Crystal, Space group, Case, experiment, Functional, Remark, Result
tetragonal perovskite barium zirconium sulfide, -, -, -, r2SCAN+rVV10, without LO-TO splitting, maximum zone-center phonon frequency (no LO-TO splitting) 436 1/cm
cubic TlCa3, Fm-3m, -, -, DFT (r2SCAN), -, volume 32.6 A^3/atom
cubic gallium arsenate (GaAsO4), P-43n, -, "GaAsO4 (P3121): volume 13.63 Å³/atom (293 K, diffraction)", hybrid DFT (HSE06), -, volume 20.8 A^3/atom
tetragonal Ag5Te2Br, P4/ncc, -, -, DFT (r2SCAN), -, theoretical density 7.55 g/cc; cohesive energy of the solid 2.68 eV per atom; Fermi-level density of states 0.004 per eV per atom
monoclinic Hf4Cs8AsF21, C2/m, -, -, DFT (r2SCAN), -, theoretical density 5.09 g/cc; energy relative to competing phases 42 meV/atom; cohesive energy of the solid 5.00 eV per atom
rhombohedral ordered K2.5Li2.5Sb, R-3m, -, -, DFT (r2SCAN), -, ΔHf -0.44 eV per atom
orthorhombic GaSeCl, Pnnm, -, -, r2SCAN+D4, -, ΔHf -1.03 eV per atom
orthorhombic Ge2ON2, Cmc21, "gap: HSE06, wavelength: 589, thickness: 500", -, r2SCAN+rVV10 with independent particles and HSE06's gap, -, ε∞ (IPA) 3.62
hexagonal bismuth trifluoride (BiF3), P63/mmc, -, "BiF3 (Fm-3m): volume 12.09 Å³/atom (295 K, diffraction)", DFT (r2SCAN), -, volume 12.9 A^3/atom
monoclinic ordered Sn0.5Ge0.5Te, Cm, -, -, r2SCAN+rVV10, -, theoretical density 6.27 g/cc; energy relative to competing phases 18 meV/atom; cohesive energy of the solid 3.29 eV per atom
cubic Tl2K, Fd-3m, -, -, "r2SCAN, from the optical spectrum", -, ħω_p (Drude) 5.63 eV
tetragonal ordered Na0.5Li0.5GaS2, I-4, -, -, r2SCAN+rVV10, -, magnetization M 0.00 Bohr magnetons per atom
orthorhombic CuBaNaO3, Cmcm, -, -, r2SCAN+rVV10, -, ΔHf -1.70 eV per atom
orthorhombic ReSc3C4, Immm, -, -, r2SCAN+rVV10, -, magnetization M 0.00 Bohr magnetons per atom
tetragonal RuZr3, P4/mmm, -, -, DFT (r2SCAN), -, magnetization M 0.00 Bohr magnetons per atom
trigonal Li4H3, P-3m1, -, -, "r2SCAN, from the optical spectrum", -, ħω_p (Drude) 3.16 eV